Calculated properties

crystal	symmetry	system	theory	remark	result	experiment
monoclinic TiSiC2	Cm	-	TPSS	-	calculated electronic band gap 0.96 eV	-
rhombohedral AlGa3Zn2O8	R-3m	-0.75% biaxial strain in the (0001) plane	MACE-MPA-0 (machine-learned potential)	-	atomic volume 10.4 Å^3/atom	-
InGaSSe	P-6m2	at 2 GPa	PBE+D3(BJ)	-	cell length a 3.758 angstrom; cell parameter along the c axis 15.67 angstrom; ρ_calc 5.122 g/cc; average nearest-neighbor distance 2.492 angstrom; shortest center-to-vertex distance in the Ga coordination polyhedron 2.392 angstrom; d_max from Ga to its first coordination shell 2.439 angstrom	-
monoclinic NiTi3Si4	Pm	-1% biaxial strain in the (001) plane	PBE	-	mean density of states in a window of roughly ±0.2 eV centred on EF 0.536 states/eV per atom; E_strain 1.144 meV/atom; average of the two in-plane principal stresses (tension taken as positive) -1.209 GPa	-
rhombohedral OsNbLi2O6	R3	-1.6% biaxial strain in the (0001) plane	r²SCAN	-	largest local magnetic moment (spin contribution) 2.078 μ_B	-
orthorhombic NbCrO4	Cmmm	-	PBEsol	-	formation energy per atom -2.43 eV/atom	-
orthorhombic Ti2ZrBa3O9	Pmm2	-	rigid-ion Morse (force field)	doubtful	atomic volume 13.5 Å^3/atom	-
orthorhombic NiIrTi2Si2	Pmn21	-3% biaxial strain in the (100) plane	LDA	-	mean density of states in a window of roughly ±0.4 eV centred on EF 0.660 states/eV per atom	-
Al2SeS	-	ultrathin sheet, +1.5% biaxial strain in its plane	PBE+D3	-	calculated electronic band gap 1.96 eV	-
antiferrodistortive TiSrO3	-	-	LDA	-	atomic volume 11.5 Å^3/atom	volume = 11.84 Å³/atom (diffraction)
tetragonal Sn2PbSrO6	I-42m	-	r²SCAN	-	calculated electronic band gap 1.89 eV	-
orthorhombic CoTiSi	Pnma	+1.5% uniaxial strain along [010]	PBE	-	d_max from Si to its first coordination shell 2.649 angstrom; mean lateral strain ε_lat -0.460 %	-